Computed values

## monoclinic Al2 Ge1 Si1 Y2 (C2/m), 2 + 2 superlattice
DFT (LDA) results
mean density of states in a window of roughly ±0.4 eV centred on EF: 0.289 states/eV per atom

## monoclinic Pd1 Pt1 Se4 (P2/m)
DFT-PBEsol results
mean density of states in a window of roughly ±0.4 eV centred on EF: 0.341 states/eV per atom

## trigonal ordered ZrSe₀.₅Te₁.₅ (P3m1)
DFT-r2SCAN results
mean density of states in a window of roughly ±0.4 eV centred on EF: 0.252 states/eV per atom

## Au (gold)
DFT-r2SCAN results
mean density of states in a window of roughly ±0.4 eV centred on EF: 0.270 states/eV per atom
Drude plasma energy ħω_p averaged over directions: 9.110 eV
(ρλ)_avg over directions: 8.548 10⁻¹⁶ Ω m²
measured: plasma energy = 8.6 eV (Drude model)

## orthorhombic Ge4 Nb1 Ti2 Zr1 (Pmmm), 1 + 1 superlattice
DFT-PBEsol results
mean density of states in a window of roughly ±0.4 eV centred on EF: 0.556 states/eV per atom

## hexagonal ordered Hf₀.₅Ti₀.₅C (P6̄m2)
SCAN results
mean density of states in a window of roughly ±0.4 eV centred on EF: 0.136 states/eV per atom

## Al (aluminum)
vdW-DF-cx results
mean density of states in a window of roughly ±0.4 eV centred on EF: 0.388 states/eV per atom
Drude plasma energy ħω_p averaged over directions: 12.43 eV
(ρλ)_avg over directions: 5.034 10⁻¹⁶ Ω m²
measured: plasma energy = 14.8 eV, product of resistivity and mean free path = 7.6 10⁻¹⁶ Ω m² (single crystal, by Fuchs' model, residual resistivity against thickness)

## cubic Laves phase HfZn₂
DFT (LDA) results
remark: doubtful: the average over energy may be far from the value at the Fermi level itself, and can even change the other way
mean density of states in a window of roughly ±0.4 eV centred on EF: 0.896 states/eV per atom

## tetragonal O4 Ti1 W1 (P4̄2₁m), 2 + 2 superlattice
DFT-r2SCAN results
mean density of states in a window of roughly ±0.4 eV centred on EF: 0.501 states/eV per atom

## Ti₂InN MAX phase
DFT (LDA) results
mean density of states in a window of roughly ±0.4 eV centred on EF: 0.530 states/eV per atom

## monoclinic Nb1 P1 S2 Sb1 Ta1 (Cm), 1 + 1 superlattice
DFT-PBEsol results
remark: doubtful: the average over energy may be far from the value at the Fermi level itself, and can even change the other way
mean density of states in a window of roughly ±0.4 eV centred on EF: 0.405 states/eV per atom

## hexagonal Al1 C4 Cr1 Ta2 Ti4 (P6̄m2), 1 + 1 superlattice
DFT-r2SCAN results
mean density of states in a window of roughly ±0.4 eV centred on EF: 0.375 states/eV per atom
spin polarization ratio near the Fermi energy: 15.18 %
largest on-site spin moment: 3.144 Bohr magnetons

## Cu3Sn (P63/mmc)
DFT-PBE results
mean density of states in a window of roughly ±0.4 eV centred on EF: 0.274 states/eV per atom

## trigonal Al1 Au2 O4 Pb1 (P3̄m1), 1 + 1 superlattice
TPSS results
mean density of states in a window of roughly ±0.4 eV centred on EF: 0.219 states/eV per atom

## HfTiN2 (P-6m2)
SCAN results
mean density of states in a window of roughly ±0.4 eV centred on EF: 0.254 states/eV per atom

## PdPtGeSi (Pm), 1 + 1 superlattice
revPBE results
mean density of states in a window of roughly ±0.4 eV centred on EF: 0.273 states/eV per atom